DFT results

1. chalcopyrite MgSiP₂, [110] axis strained uniaxially by -3%: GW (G₀W₀@r2SCAN) theoretical smallest direct gap 2.320 eV; vs experimental value: unstrained MgSiP2 (chalcopyrite, I-42d): band gap 2.34 eV (UV-vis-NIR transmittance)
2. Ba2Ag2ZnO2Se2 (I4/mmm): SevenNet-0+D3(BJ) (machine-learned potential) bulk modulus 64 GPa
3. monoclinic Hf3 S2 Se1 Ta1 Te5 (#6), (010)-plane biaxial strain: +3%: r2SCAN+D3(BJ) lattice constant a 9.400 Å, lattice constant b 3.728 Å, lattice constant c 9.834 Å, density 7.216 g/cm³, mean distance to the nearest neighbour 2.677 Å, shortest distance from Ta to its first shell of neighbours 2.590 Å
4. monoclinic Ag2 As1 S3 Se1 Zn1 (#8), Cm-type order, 50% pairs of dissimilar atoms: PET-OMAD-S (machine-learned potential) volume 22 Å³/atom
5. Ta2Se5 (Pmmn): HSE06+D3(BJ) theoretical smallest direct gap 1.505 eV
6. Sn2Ge6Se6TeS (Imm2): optPBE-vdW (remark: doubtful: it includes the strain energy of another functional's geometry) energy of formation -0.3 eV/atom
7. monoclinic C1 Cd1 Hf1 Nb1 (#10): r2SCAN+SOC volume 17 Å³/atom
8. monoclinic B2 Br3 I3 (#6): HSE06+D3 lattice constant a 6.893 Å, lattice constant b 7.533 Å, lattice constant c 7.065 Å, density 3.333 g/cm³, mean distance to the nearest neighbour 1.976 Å, β of the conventional cell 119.3 °
9. rhombohedral Ge1 Sb2 Zn1 (#160): M11-L density of states within about 0.2 eV of the Fermi level 0.187 states/eV per atom, mean Fermi velocity 4.085 10⁵ m/s
10. trigonal As2 Hf1 Pb2 Zr3 (#164), P3̄m1-type order, 0% pairs of dissimilar atoms: HSE density of states within about 0.4 eV of the Fermi level 0.598 states/eV per atom
11. Pb4HgTe5 (I4/mmm): GFN1-xTB (tight binding) (remark: without LO-TO splitting) top optical phonon 163 cm-1
12. tetragonal Au2 Cu1 Pd5 (#139): WC density of states within about 0.2 eV of the Fermi level 1.048 states/eV per atom
13. Ta2Te8ICl (C2): r2SCAN+D3(BJ) mean electron mass 0.83 m_e
14. tetragonal Cd1 Fe6 Ga1 (#123): GGA-PBEsol theoretical band gap 0.0 eV
15. rhombohedral Mg3 O6 Sc2 (#160): MACE-MPA-0 (machine-learned potential) (remark: without LO-TO splitting) top optical phonon 622 cm-1
16. orthorhombic Br1 Cr1 I2 (#63): rev-vdW-DF2+U (remark: not the ground state) largest spin moment on one atom 3.261 μB
17. orthorhombic Cl (#64), at p = 6 GPa: HSE06+D3 volume 21 Å³/atom; vs experimental value: Cl (Cmce) at ambient pressure: volume 29.05 Å³/atom (diffraction)
18. hexagonal Au1 C2 Hf4 Hg1 (#187): WC (remark: doubtful: it includes the strain energy of another functional's geometry) energy of formation -0.7 eV/atom
19. trigonal C1 Ti6 (#162), constrained to the Sc₆C lattice: HISS density of states within about 0.2 eV of the Fermi level 0.307 states/eV per atom, elastic constant C11 60.10 GPa, elastic constant C12 2.21 GPa, elastic constant C13 -35.85 GPa, elastic constant C33 4.37 GPa, elastic constant C44 22.48 GPa
20. trigonal In2 S1 Sn1 Te2 (#156): DFT-LDA (remark: doubtful: it includes the strain energy of another functional's geometry) energy of formation -0.3 eV/atom
21. rhombohedral Al4 Cd1 Sb4 Se1 (#160), uniaxial ε_[112̄0] = +2.4%, ε_⊥ = 0: TASK hole mass (harmonic mean over directions) 0.272 m_e
22. tetragonal Ag1 Ba1 Ga6 (#123): GGA-PBEsol (remark: without LO-TO splitting) top optical phonon 212 cm-1
23. β-acetonitrile (C2H3N) (Cmc21), at 4 GPa: rVV10 theoretical smallest direct gap 5.886 eV
24. orthorhombic Ge3 Si4 Sn1 (#25), (010)-plane biaxial strain: +4.5%: revTPSS energy relative to the unstrained cell 44.88 meV/atom, mean in-plane stress, positive in tension 6.495 GPa